Simulation summary

| formula | system | functional | calculated band gap Eg [eV] | experiment |
|---|---|---|---|---|
| perovskite-type Rh3GdB | -3.6% [001] uniaxial strain | LDA | 0.00 | unstrained Rh3GdB (Pm-3m): band gap = 0 eV (metallic, no gap) |